Relaxed structures from a DFT study of Bi on Sc's site in Sc2O3 (Ia-3)

They can include metastable forms and reference structures, such as a clean host or a free molecule. Learned potentials proposed many of the starting structures, and made any amorphous part.

A periodic cell (BiO48Sc31, charge +2), relaxed in r2SCAN with forces of up to 0.34 eV/Å left:
80
Lattice="0 0 -9.8336 0 9.8336 0 9.8336 0 0" pbc="T T T"
Bi 0 0.007 -9.829
Sc 2.489 2.834 -9.808
Sc 2.525 7.682 -9.828
O 3.521 1.29 -8.896
O 6.307 3.637 -8.895
O 1.389 6.215 -8.884
O 8.445 8.556 -8.92
O 8.913 1.388 -8.557
O 5.848 6.314 -8.552
O 0.94 3.523 -8.546
O 3.959 8.441 -8.543
O 1.275 8.914 -8.451
O 6.214 0.952 -8.446
O 3.629 3.982 -8.441
O 8.54 5.877 -8.442
Sc 4.917 2.464 -7.717
Sc 9.826 7.309 -7.683
Sc 2.116 4.918 -7.371
Sc 7.022 4.927 -7.367
Sc 2.832 0.029 -7.344
Sc 7.682 0.008 -7.312
Sc 0.028 2.494 -7.001
Sc 4.905 7.365 -7.022
O 1.288 0.941 -6.312
O 8.55 3.984 -6.317
O 3.623 5.859 -6.307
O 6.194 8.894 -6.312
O 3.981 1.394 -6.205
O 5.856 3.529 -6.213
O 0.939 6.309 -6.197
O 8.879 8.442 -6.218
O 8.44 1.292 -5.877
O 1.395 3.63 -5.853
O 6.305 6.209 -5.862
O 3.517 8.551 -5.854
Sc 4.916 0 -4.92
Sc 2.465 2.118 -4.917
Sc 7.363 2.812 -4.931
Sc -0.001 4.917 -4.919
Sc 4.917 4.918 -4.92
Sc 2.468 7.021 -4.909
Sc 7.366 7.714 -4.921
Sc 0 9.832 -4.919
O 6.314 1.283 -3.986
O 3.529 3.624 -3.978
O 8.436 6.202 -3.986
O 1.393 8.541 -3.959
O 0.951 1.391 -3.62
O 8.893 3.524 -3.641
O 3.974 6.303 -3.626
O 5.849 8.438 -3.634
O 3.639 0.941 -3.528
O 6.208 3.973 -3.531
O 1.283 5.849 -3.522
O 8.542 8.892 -3.524
Sc 4.927 2.467 -2.813
Sc 9.803 7.339 -2.842
Sc 2.81 4.904 -2.471
Sc 7.713 4.916 -2.468
Sc 2.153 9.828 -2.529
Sc 6.994 9.804 -2.496
Sc 0.007 2.525 -2.153
Sc 4.915 7.368 -2.122
O 8.555 0.917 -1.389
O 1.291 3.959 -1.395
O 6.2 5.85 -1.399
O 3.615 8.88 -1.393
O 5.874 1.393 -1.294
O 3.982 3.519 -1.285
O 8.893 6.311 -1.294
O 0.915 8.449 -1.28
O 8.44 3.618 -0.958
O 1.386 1.274 -0.921
O 3.524 6.195 -0.943
O 6.311 8.542 -0.943
Sc 4.916 0 -0.004
Sc 7.308 2.152 -0.009
Sc 4.917 4.917 -0.002
Sc 9.831 4.914 -0.002
Sc 7.34 6.993 -0.031

A periodic cell (BiO48Sc31), relaxed in r2SCAN:
80
Lattice="0 0 -9.8336 0 9.8336 0 9.8336 0 0" pbc="T T T"
Sc 7.353 7 -9.819
Sc 2.512 7.668 -9.81
O 3.49 1.281 -8.896
O 6.287 3.638 -8.898
O 1.396 6.165 -8.889
O 8.306 8.471 -8.736
O 0.938 3.492 -8.555
O 8.745 1.513 -8.483
O 5.841 6.292 -8.537
O 4.02 8.434 -8.541
O 6.165 0.946 -8.438
O 3.626 3.98 -8.446
O 8.537 5.813 -8.439
O 1.352 8.745 -8.321
Sc 4.896 2.453 -7.728
Sc 9.805 7.323 -7.67
Sc 2.107 4.899 -7.382
Sc 7.011 4.907 -7.371
Sc 2.83 9.816 -7.36
Sc 7.666 0.026 -7.324
Sc 9.818 2.476 -7.006
Sc 4.926 7.369 -7.016
O 1.281 0.938 -6.345
O 8.534 3.989 -6.298
O 3.628 5.848 -6.316
O 6.196 8.896 -6.289
O 3.98 1.388 -6.209
O 5.845 3.519 -6.207
O 0.936 6.289 -6.199
O 8.889 8.436 -6.163
O 1.388 3.627 -5.856
O 8.434 1.297 -5.818
O 6.314 6.205 -5.848
O 3.539 8.534 -5.848
Sc 4.915 0 -4.92
Sc 9.832 0.001 -4.919
Sc 2.453 2.107 -4.939
Sc 7.367 2.821 -4.909
Sc -0.001 4.916 -4.92
Sc 4.915 4.917 -4.918
Sc 2.464 7.013 -4.928
Sc 7.379 7.726 -4.9
O 6.291 1.3 -3.993
O 3.516 3.629 -3.99
O 8.443 6.205 -3.983
O 1.397 8.54 -4.024
O 0.945 1.397 -3.671
O 8.896 3.545 -3.64
O 3.986 6.314 -3.631
O 5.852 8.444 -3.63
O 3.636 0.938 -3.548
O 6.203 3.985 -3.521
O 1.298 5.842 -3.543
O 8.552 8.895 -3.489
Sc 4.905 2.465 -2.823
Sc 0.016 7.354 -2.835
Sc 7 0.017 -2.482
Sc 2.821 4.926 -2.467
Sc 7.724 4.934 -2.457
Sc 2.166 9.805 -2.513
Sc 0.026 2.512 -2.168
Sc 4.935 7.38 -2.11
O 8.471 1.101 -1.527
O 1.295 4.018 -1.4
O 6.205 5.852 -1.392
O 1.1 8.309 -1.366
O 3.672 8.891 -1.398
O 5.81 1.4 -1.296
O 3.987 3.538 -1.301
O 8.892 6.344 -1.284
O 1.513 1.353 -1.089
O 8.435 3.672 -0.946
O 3.545 6.196 -0.939
O 6.345 8.553 -0.943
Sc 4.917 0 -0.001
Sc 7.32 2.167 -0.03
Sc 2.477 2.83 -0.016
Sc 0.001 4.918 -0.003
Sc 4.914 4.916 -0.003
Bi 9.822 9.825 -0.013

A periodic cell (BiO48Sc31, charge -2), relaxed in r2SCAN:
80
Lattice="0 0 -9.8336 0 9.8336 0 9.8336 0 0" pbc="T T T"
Sc 4.902 0.008 -9.829
Sc 0.016 4.891 -9.827
Sc 4.932 4.928 -9.832
Sc 2.519 7.665 -9.77
O 3.475 1.273 -8.887
O 6.284 3.643 -8.897
O 1.424 6.126 -8.889
O 0.959 3.468 -8.56
O 8.22 8.434 -8.596
O 8.661 1.559 -8.471
O 3.634 3.974 -8.452
O 8.557 5.806 -8.458
O 5.843 6.291 -8.536
O 4.031 8.439 -8.527
O 6.132 0.944 -8.419
O 1.365 8.657 -8.288
Sc 4.888 2.448 -7.727
Sc 9.819 7.33 -7.648
Sc 2.119 4.882 -7.387
Sc 7.024 4.92 -7.395
Sc 2.787 9.788 -7.381
Sc 7.673 0.068 -7.327
Sc 9.798 2.457 -7.055
Sc 4.943 7.371 -7.02
O 1.284 0.948 -6.37
O 8.54 4 -6.299
O 3.636 5.843 -6.315
O 6.204 8.9 -6.279
O 3.982 1.381 -6.211
O 5.849 3.519 -6.21
O 0.947 6.278 -6.192
O 8.919 8.43 -6.151
O 1.392 3.626 -5.862
O 6.323 6.202 -5.853
O 8.45 1.311 -5.811
O 3.544 8.53 -5.838
Sc 2.458 2.109 -4.957
Sc 0.016 0.008 -4.945
Sc 4.936 0.002 -4.912
Sc 7.38 2.818 -4.902
Sc 0.012 4.924 -4.908
Sc 4.924 4.916 -4.919
Sc 2.45 7.016 -4.914
Sc 7.393 7.742 -4.916
O 6.299 1.3 -4.001
O 3.527 3.626 -3.995
O 8.439 6.222 -3.976
O 1.386 8.549 -4.029
O 0.956 1.415 -3.709
O 3.652 0.939 -3.561
O 8.912 3.555 -3.64
O 3.991 6.313 -3.632
O 5.868 8.431 -3.612
O 8.536 8.95 -3.599
O 6.211 3.98 -3.522
O 1.307 5.834 -3.543
Sc 4.926 2.44 -2.819
Sc 9.772 7.435 -2.78
Sc 2.826 4.933 -2.464
Sc 7.75 4.917 -2.452
Sc 2.198 9.81 -2.506
Sc 7.063 9.764 -2.4
Sc 0.075 2.507 -2.169
Sc 4.928 7.385 -2.093
O 8.441 1.238 -1.621
O 1.318 4.021 -1.394
O 6.232 5.857 -1.405
O 1.25 8.217 -1.405
O 3.695 8.912 -1.403
O 5.813 1.38 -1.287
O 4.007 3.536 -1.304
O 8.957 6.233 -1.308
O 1.562 1.358 -1.178
O 8.439 3.683 -0.926
O 3.565 6.194 -0.935
O 6.247 8.528 -0.886
Bi 9.513 9.5 -0.333
Sc 7.444 7.055 -0.074
Sc 7.337 2.188 -0.022
Sc 2.466 2.779 -0.044

A periodic cell (BiO48Sc31, charge -1, atomic moments summing to 0.7 μB), relaxed in r2SCAN with forces of up to 0.11 eV/Å left:
80
Lattice="0 0 -9.8336 0 9.8336 0 9.8336 0 0" pbc="T T T"
Sc 4.915 0.005 -9.827
Sc 0.008 4.916 -9.832
Sc 2.522 7.656 -9.788
O 3.477 1.274 -8.898
O 6.281 3.644 -8.891
O 1.413 6.141 -8.885
O 0.937 3.48 -8.561
O 8.248 8.45 -8.621
O 8.693 1.515 -8.496
O 3.62 3.972 -8.452
O 5.844 6.296 -8.536
O 4.023 8.439 -8.53
O 6.141 0.95 -8.421
O 8.545 5.809 -8.441
O 1.338 8.693 -8.321
Sc 4.886 2.449 -7.725
Sc 9.805 7.327 -7.647
Sc 2.11 4.888 -7.385
Sc 7.014 4.914 -7.377
Sc 2.794 9.803 -7.379
Sc 7.655 0.047 -7.313
Sc 9.804 2.457 -7.041
Sc 4.932 7.374 -7.013
O 1.274 0.937 -6.357
O 8.533 3.992 -6.3
O 3.632 5.846 -6.316
O 6.193 8.896 -6.274
O 3.97 1.382 -6.215
O 5.843 3.519 -6.204
O 0.943 6.282 -6.191
O 8.904 8.431 -6.132
O 1.382 3.621 -5.865
O 8.439 1.307 -5.813
O 6.319 6.207 -5.845
O 3.535 8.533 -5.844
Sc 0.003 0.009 -4.921
Sc 4.917 0.002 -4.916
Sc 2.449 2.11 -4.95
Sc 7.373 2.824 -4.904
Sc 0.002 4.92 -4.918
Sc 4.918 4.919 -4.916
Sc 2.458 7.015 -4.922
Sc 7.388 7.736 -4.894
O 6.295 1.301 -3.99
O 3.516 3.632 -3.993
O 8.446 6.218 -3.974
O 1.394 8.547 -4.027
O 0.95 1.414 -3.695
O 3.643 0.945 -3.555
O 8.897 3.56 -3.643
O 3.99 6.319 -3.63
O 5.861 8.448 -3.616
O 6.205 3.989 -3.516
O 1.299 5.844 -3.539
O 8.551 8.923 -3.514
Sc 4.911 2.459 -2.821
Sc 0.002 7.391 -2.805
Sc 2.824 4.932 -2.462
Sc 2.189 9.806 -2.509
Sc 7.029 0.003 -2.445
Sc 7.733 4.94 -2.448
Sc 0.047 2.522 -2.179
Sc 4.94 7.389 -2.101
O 8.45 1.215 -1.586
O 1.306 4.022 -1.395
O 6.217 5.86 -1.389
O 1.214 8.25 -1.386
O 3.703 8.906 -1.402
O 5.807 1.397 -1.289
O 3.99 3.536 -1.302
O 8.921 6.32 -1.285
O 1.514 1.34 -1.142
O 8.431 3.703 -0.931
O 3.56 6.194 -0.939
O 6.321 8.552 -0.913
Bi 9.688 9.688 -0.148
Sc 7.325 2.189 -0.03
Sc 2.457 2.795 -0.03
Sc 4.918 4.918 0
Sc 7.389 7.03 -0.001

A periodic cell (BiO48Sc31, charge +1, atomic moments summing to 0.9 μB), relaxed in r2SCAN with forces of up to 0.15 eV/Å left:
80
Lattice="0 0 -9.8336 0 9.8336 0 9.8336 0 0" pbc="T T T"
Sc 2.481 2.833 -9.832
Sc 2.519 7.674 -9.816
O 3.503 1.286 -8.895
O 6.297 3.636 -8.897
O 1.392 6.189 -8.884
O 8.375 8.521 -8.824
O 0.939 3.505 -8.551
O 8.821 1.457 -8.522
O 5.848 6.303 -8.545
O 3.992 8.438 -8.542
O 6.188 0.951 -8.444
O 3.629 3.978 -8.445
O 8.538 5.839 -8.441
O 1.312 8.822 -8.379
Sc 4.907 2.459 -7.719
Sc 9.812 7.314 -7.679
Sc 2.832 0.004 -7.352
Sc 2.114 4.908 -7.377
Sc 7.016 4.915 -7.37
Sc 7.673 0.02 -7.317
Sc 0.002 2.484 -7.003
Sc 4.917 7.366 -7.021
O 1.284 0.941 -6.332
O 8.541 3.986 -6.304
O 3.627 5.853 -6.313
O 6.195 8.893 -6.301
O 3.977 1.391 -6.205
O 5.852 3.523 -6.207
O 0.937 6.298 -6.199
O 8.882 8.441 -6.192
O 1.391 3.63 -5.857
O 6.31 6.205 -5.855
O 3.53 8.542 -5.852
O 8.438 1.292 -5.844
Sc -0.001 0 -4.918
Sc 4.916 0.001 -4.92
Sc 2.457 2.116 -4.927
Sc 7.366 2.813 -4.918
Sc -0.001 4.916 -4.918
Sc 4.916 4.917 -4.92
Sc 2.466 7.017 -4.922
Sc 7.373 7.719 -4.91
O 6.302 1.289 -3.987
O 3.523 3.628 -3.983
O 8.441 6.204 -3.983
O 1.394 8.539 -3.995
O 0.95 1.393 -3.647
O 8.893 3.535 -3.641
O 3.979 6.309 -3.63
O 5.852 8.443 -3.632
O 3.636 0.939 -3.538
O 6.205 3.98 -3.526
O 1.29 5.849 -3.533
O 8.547 8.892 -3.507
Sc 4.915 2.466 -2.818
Sc 9.827 7.349 -2.835
Sc 2.811 4.917 -2.469
Sc 7.719 4.926 -2.461
Sc 2.155 9.814 -2.522
Sc 7.001 9.828 -2.486
Sc 0.019 2.52 -2.162
Sc 4.926 7.375 -2.117
O 8.52 1.012 -1.46
O 1.291 3.994 -1.397
O 6.203 5.853 -1.394
O 3.642 8.882 -1.396
O 5.839 1.394 -1.296
O 3.984 3.531 -1.294
O 8.892 6.329 -1.287
O 1.012 8.375 -1.316
O 1.455 1.313 -1.014
O 8.439 3.644 -0.954
O 3.535 6.196 -0.942
O 6.328 8.548 -0.944
Sc 7.313 2.157 -0.023
Sc 4.916 4.917 -0.002
Sc 9.832 4.917 -0.002
Sc 7.35 7.001 -0.007
Sc 4.916 9.832 -0.002
Bi 9.83 9.832 -0.004

A periodic cell (BiO48Sc31, charge +2), relaxed in r2SCAN with forces of up to 0.19 eV/Å left:
80
Lattice="0 0 -9.8336 0 9.8336 0 9.8336 0 0" pbc="T T T"
O 3.495 1.284 -8.899
O 6.317 3.641 -8.899
O 1.379 6.22 -8.892
O 8.46 8.545 -8.896
O 8.893 1.394 -8.554
O 6.193 0.944 -8.451
O 0.935 3.533 -8.549
O 3.631 3.974 -8.454
O 5.842 6.329 -8.546
O 3.965 8.448 -8.524
O 8.532 5.853 -8.439
O 1.296 8.908 -8.435
Sc 4.963 2.514 -7.75
Sc 9.794 7.334 -7.71
Bi 2.819 0.001 -7.378
Sc 7.723 -0.001 -7.378
Sc 2.114 4.917 -7.378
Sc 7.028 4.917 -7.378
Sc 9.795 2.5 -7.045
Sc 4.963 7.318 -7.003
O 1.296 0.927 -6.32
O 8.533 3.981 -6.314
O 3.63 5.86 -6.301
O 6.194 8.888 -6.305
O 3.964 1.383 -6.23
O 5.842 3.506 -6.208
O 0.935 6.302 -6.205
O 8.893 8.44 -6.201
O 8.46 1.288 -5.86
O 1.38 3.615 -5.862
O 6.317 6.191 -5.855
O 3.496 8.552 -5.858
Sc 4.975 0.001 -4.864
Sc 2.439 2.153 -4.854
Sc 7.382 2.805 -4.914
Sc 4.917 4.912 -4.91
Sc 9.825 4.911 -4.913
Sc 2.426 6.991 -4.893
Sc 7.386 7.71 -4.917
Sc 9.796 9.811 -4.878
O 6.319 1.281 -3.977
O 3.524 3.631 -3.975
O 8.443 6.204 -3.976
O 1.391 8.542 -3.978
O 0.94 1.397 -3.642
O 8.89 3.522 -3.636
O 3.974 6.309 -3.632
O 5.857 8.442 -3.633
O 3.637 0.949 -3.531
O 6.203 3.971 -3.529
O 1.287 5.847 -3.523
O 8.544 8.886 -3.519
Sc 4.925 2.47 -2.799
Sc 9.83 7.36 -2.802
Sc 2.119 0.002 -2.461
Sc 7.043 0.001 -2.461
Sc 2.809 4.915 -2.461
Sc 7.719 4.917 -2.46
Sc 9.829 2.475 -2.119
Sc 4.924 7.364 -2.123
O 8.544 0.948 -1.403
O 1.285 3.987 -1.399
O 6.202 5.862 -1.392
O 3.636 8.885 -1.39
O 5.857 1.393 -1.288
O 3.974 3.524 -1.288
O 8.892 6.311 -1.286
O 0.941 8.438 -1.279
O 1.389 1.291 -0.943
O 8.443 3.63 -0.946
O 3.523 6.203 -0.948
O 6.318 8.552 -0.944
Sc 4.974 0.001 -0.058
Sc 2.439 7.681 -0.067
Sc 9.796 0.023 -0.042
Sc 7.386 2.124 -0.004
Sc 2.424 2.844 -0.029
Sc 4.917 4.922 -0.011
Sc 9.824 4.922 -0.007
Sc 7.383 7.028 -0.008

A periodic cell (BiO48Sc31), relaxed in r2SCAN with forces of up to 0.18 eV/Å left:
80
Lattice="0 0 -9.8336 0 9.8336 0 9.8336 0 0" pbc="T T T"
O 3.632 1.365 -9.034
O 6.319 3.625 -8.901
O 1.389 6.17 -8.91
O 8.386 8.528 -8.897
O 8.9 1.383 -8.553
O 4.037 8.314 -8.635
O 1.171 8.782 -8.554
O 0.938 3.512 -8.542
O 8.541 5.829 -8.457
O 5.874 6.286 -8.544
O 6.21 0.929 -8.442
O 3.632 3.995 -8.446
Sc 4.947 2.484 -7.743
Sc 9.79 7.335 -7.734
Bi 2.765 0 -7.378
Sc 2.111 4.919 -7.376
Sc 7.02 4.919 -7.378
Sc 7.725 9.832 -7.377
Sc 9.789 2.499 -7.021
Sc 4.948 7.351 -7.013
O 8.541 4.007 -6.3
O 3.632 5.841 -6.306
O 6.21 8.902 -6.314
O 1.171 1.049 -6.203
O 5.873 3.55 -6.213
O 0.938 6.325 -6.211
O 8.901 8.449 -6.202
O 4.036 1.52 -6.121
O 8.386 1.305 -5.858
O 6.319 6.211 -5.852
O 1.389 3.664 -5.845
O 3.634 8.467 -5.72
Sc 4.949 0.024 -4.887
Sc 9.78 0.028 -4.878
Sc 2.441 2.156 -4.868
Sc 7.37 2.828 -4.91
Sc 0 4.929 -4.915
Sc 4.919 4.917 -4.917
Sc 2.46 7.002 -4.898
Sc 7.375 7.734 -4.919
O 6.325 1.304 -3.959
O 3.525 3.644 -3.968
O 8.433 6.21 -3.984
O 1.378 8.557 -4.014
O 0.932 1.399 -3.583
O 8.902 3.529 -3.625
O 3.988 6.297 -3.623
O 5.865 8.447 -3.627
O 3.627 0.954 -3.505
O 6.205 3.984 -3.522
O 1.288 5.856 -3.517
O 8.533 8.894 -3.513
Sc 4.922 2.465 -2.802
Sc 9.83 7.375 -2.829
Sc 2.102 0 -2.461
Sc 7.021 0.002 -2.46
Sc 2.815 4.916 -2.46
Sc 7.731 4.915 -2.461
Sc 9.828 2.459 -2.092
Sc 4.922 7.369 -2.12
O 8.531 0.942 -1.407
O 1.289 3.975 -1.404
O 6.205 5.846 -1.4
O 3.627 8.88 -1.417
O 5.864 1.388 -1.294
O 3.988 3.534 -1.298
O 8.9 6.303 -1.297
O 0.931 8.436 -1.339
O 3.525 6.189 -0.955
O 6.326 8.53 -0.964
O 1.377 1.279 -0.906
O 8.433 3.624 -0.937
Sc 2.441 7.679 -0.056
Sc 7.374 2.101 -0.001
Sc 2.461 2.833 -0.021
Sc 0 4.904 -0.007
Sc 4.919 4.917 -0.005
Sc 7.37 7.006 -0.014
Sc 4.949 9.811 -0.032
Sc 9.784 9.808 -0.043

A periodic cell (BiO48Sc31, charge +1, atomic moments summing to 0.9 μB), relaxed in r2SCAN with forces of up to 0.18 eV/Å left:
80
Lattice="0 0 -9.8336 0 9.8336 0 9.8336 0 0" pbc="T T T"
O 3.571 1.324 -8.966
O 6.317 3.632 -8.901
O 1.384 6.196 -8.901
O 8.422 8.538 -8.894
O 8.897 1.387 -8.553
O 3.996 8.374 -8.578
O 0.94 3.522 -8.548
O 3.632 3.983 -8.451
O 5.86 6.307 -8.543
O 1.234 8.85 -8.486
O 6.2 0.936 -8.449
O 8.537 5.841 -8.447
Sc 4.955 2.499 -7.745
Sc 9.793 7.336 -7.721
Bi 2.801 0 -7.375
Sc 7.719 0 -7.378
Sc 2.114 4.917 -7.378
Sc 7.025 4.917 -7.378
Sc 9.793 2.499 -7.036
Sc 4.954 7.333 -7.007
O 1.234 0.986 -6.267
O 8.538 3.994 -6.307
O 3.631 5.848 -6.304
O 6.201 8.896 -6.308
O 3.995 1.46 -6.174
O 5.86 3.528 -6.211
O 0.94 6.313 -6.208
O 8.898 8.447 -6.202
O 8.423 1.296 -5.862
O 1.384 3.639 -5.855
O 6.318 6.201 -5.853
O 3.572 8.511 -5.787
Sc 4.96 0.016 -4.878
Sc 9.79 0.004 -4.88
Sc 2.439 2.156 -4.86
Sc 7.376 2.814 -4.914
Sc 4.917 4.912 -4.916
Sc 9.83 4.919 -4.915
Sc 2.446 6.999 -4.897
Sc 7.381 7.722 -4.919
O 6.322 1.292 -3.965
O 3.526 3.638 -3.969
O 8.438 6.207 -3.98
O 1.383 8.55 -3.997
O 0.936 1.4 -3.616
O 8.894 3.526 -3.631
O 3.981 6.301 -3.627
O 5.86 8.447 -3.633
O 3.63 0.954 -3.516
O 6.204 3.977 -3.526
O 1.287 5.855 -3.522
O 8.538 8.89 -3.517
Sc 4.924 2.465 -2.798
Sc 9.828 7.368 -2.814
Sc 2.109 0.002 -2.462
Sc 7.032 0.001 -2.46
Sc 2.807 4.915 -2.461
Sc 7.724 4.917 -2.461
Sc 9.828 2.467 -2.108
Sc 4.923 7.369 -2.124
O 8.539 0.944 -1.405
O 1.286 3.979 -1.4
O 6.202 5.856 -1.396
O 3.628 8.882 -1.406
O 5.86 1.388 -1.288
O 3.981 3.532 -1.293
O 8.895 6.307 -1.291
O 0.936 8.436 -1.306
O 3.524 6.197 -0.954
O 6.321 8.541 -0.955
O 1.381 1.283 -0.924
O 8.438 3.627 -0.943
Sc 2.44 7.679 -0.06
Sc 7.381 2.111 -0.002
Sc 2.445 2.833 -0.026
Sc 4.917 4.922 -0.006
Sc 9.828 4.915 -0.006
Sc 7.377 7.019 -0.009
Sc 4.958 9.818 -0.044
Sc 9.789 9.829 -0.041

A periodic cell (BiO96Sc63, charge +2), relaxed in r2SCAN:
160
Lattice="-9.8336 -9.8336 0 -9.8336 0 -9.8336 0 -9.8336 -9.8336" pbc="T T T"
O -11.228 -11.116 -18.746
O -13.816 -13.357 -18.383
O -16.038 -15.681 -18.27
Sc -12.651 -14.755 -17.206
Sc -11.987 -9.824 -17.134
Sc -14.766 -12.301 -16.857
Sc -9.802 -7.341 -16.82
O -8.541 -8.897 -16.151
O -16.044 -13.814 -16.144
O -10.79 -11.23 -16.054
O -13.473 -10.776 -16.14
O -15.681 -18.269 -16.037
O -13.815 -16.144 -16.044
O -18.27 -16.037 -15.682
O -13.362 -13.462 -15.693
O -11.229 -8.54 -15.708
Sc -12.302 -16.857 -14.766
Sc -14.751 -14.751 -14.751
Sc -17.206 -12.65 -14.755
Sc -12.299 -11.954 -14.737
Sc -9.828 -9.843 -14.743
Sc -7.372 -7.729 -14.736
O -13.357 -18.382 -13.816
O -16.145 -16.043 -13.815
O -11.229 -13.464 -13.813
O -8.442 -11.126 -13.815
O -13.353 -8.545 -13.819
O -10.776 -16.14 -13.473
O -15.693 -13.362 -13.463
O -13.813 -11.228 -13.465
O -8.899 -8.446 -13.468
O -10.77 -6.312 -13.464
O -13.462 -15.693 -13.363
O -18.383 -13.816 -13.357
O -8.546 -13.819 -13.353
O -11.121 -10.774 -13.364
O -6.205 -8.897 -13.356
Sc -14.755 -17.206 -12.65
Sc -9.832 -12.294 -12.638
Sc -16.857 -14.765 -12.302
Sc -11.954 -14.736 -12.298
Sc -2.85 -9.866 -12.328
Sc -12.638 -9.832 -12.294
Sc -7.727 -9.836 -12.288
Sc -11.939 -4.932 -12.297
Sc -9.825 -17.133 -11.988
Sc -14.737 -12.298 -11.954
Sc -4.933 -12.297 -11.939
Sc -9.832 -7.381 -11.942
O -11.117 -18.745 -11.227
O -8.54 -15.708 -11.229
O -13.465 -13.813 -11.229
O -16.055 -10.789 -11.231
O -6.2 -10.769 -11.223
O -11.122 -8.893 -11.229
O -8.542 -5.853 -11.227
O -10.774 -13.363 -11.121
O -18.746 -11.227 -11.117
O -8.894 -11.229 -11.122
O -13.815 -8.442 -11.126
O -3.96 -8.439 -11.128
O -5.849 -6.315 -11.123
O -10.771 -3.516 -11.128
O -11.231 -16.054 -10.79
O -16.14 -13.473 -10.776
O -6.312 -13.463 -10.77
O -13.364 -11.121 -10.775
O -3.517 -11.128 -10.772
O -8.439 -8.546 -10.775
O -11.222 -6.2 -10.77
Sc -12.328 -2.85 -9.866
Sc -7.342 -16.82 -9.802
Sc -9.844 -14.742 -9.828
Sc -12.294 -12.638 -9.831
Sc -17.133 -11.988 -9.824
Sc -7.381 -11.941 -9.832
Sc -14.742 -9.827 -9.843
Sc -9.834 -9.834 -9.834
Sc -4.926 -9.84 -9.826
Bi 0 -9.832 -9.832
Sc -12.287 -7.727 -9.836
Sc -2.535 -7.68 -9.843
Sc -7.375 -7.03 -9.838
Sc -9.825 -4.926 -9.841
Sc -4.918 -4.917 -9.834
O -8.446 -13.468 -8.899
O -11.23 -11.122 -8.894
O -16.151 -8.54 -8.897
O -6.305 -8.547 -8.894
O -13.357 -6.205 -8.898
O -3.528 -6.195 -8.892
O -8.438 -3.614 -8.879
O -0.923 -8.44 -8.552
O -8.897 -16.151 -8.541
O -13.82 -13.353 -8.546
O -15.708 -11.228 -8.54
O -5.854 -11.226 -8.543
O -10.775 -8.439 -8.546
O -8.894 -6.305 -8.548
O -11.126 -13.814 -8.442
O -8.547 -10.775 -8.439
O -13.469 -8.899 -8.446
O -3.614 -8.879 -8.438
O -6.204 -5.855 -8.44
O -11.128 -3.96 -8.44
O -8.552 -0.924 -8.442
Sc -9.837 -12.287 -7.727
Sc -14.736 -7.371 -7.729
Sc -4.932 -7.37 -7.714
Sc -9.843 -2.535 -7.68
Sc -7.73 -14.736 -7.372
Sc -11.942 -9.832 -7.381
Sc -7.031 -9.836 -7.374
Sc -7.714 -4.931 -7.37
Sc -2.811 -4.903 -7.367
Sc -16.821 -9.801 -7.341
Sc -9.837 -7.374 -7.031
Sc -4.914 -2.462 -7.018
O -13.463 -10.77 -6.312
O -8.548 -8.893 -6.305
O -1.285 -5.852 -6.312
O -11.122 -5.849 -6.316
O -6.206 -3.975 -6.305
O -8.898 -13.356 -6.205
O -10.77 -11.222 -6.2
O -5.855 -8.439 -6.204
O -3.976 -6.306 -6.206
O -8.892 -3.528 -6.195
O -11.226 -8.542 -5.853
O -8.44 -6.204 -5.856
O -3.524 -3.625 -5.854
O -6.312 -1.285 -5.853
O -6.316 -11.122 -5.849
Sc -12.297 -11.939 -4.933
Sc -9.841 -9.825 -4.926
Sc -4.917 -9.834 -4.918
Sc -7.37 -7.714 -4.931
Sc -2.463 -7.017 -4.914
Sc -9.834 -4.917 -4.917
Sc -4.917 -4.917 -4.917
Sc -0.001 -4.917 -4.917
Sc -7.367 -2.81 -4.903
Sc -4.918 0 -4.917
O -8.439 -11.127 -3.96
O -6.306 -6.206 -3.976
O -1.399 -3.631 -3.987
O -8.879 -8.437 -3.614
O -5.854 -3.524 -3.625
O -3.987 -1.399 -3.631
O -11.128 -10.771 -3.517
O -6.195 -8.891 -3.529
O -3.625 -5.854 -3.524
Sc -9.866 -12.328 -2.85
Sc -4.903 -7.367 -2.81
Sc -7.68 -9.842 -2.535
Sc -7.017 -4.913 -2.463
O -3.631 -3.987 -1.399
O -5.853 -6.311 -1.285
O -8.441 -8.552 -0.923
Sc -4.917 -4.917 -0.001
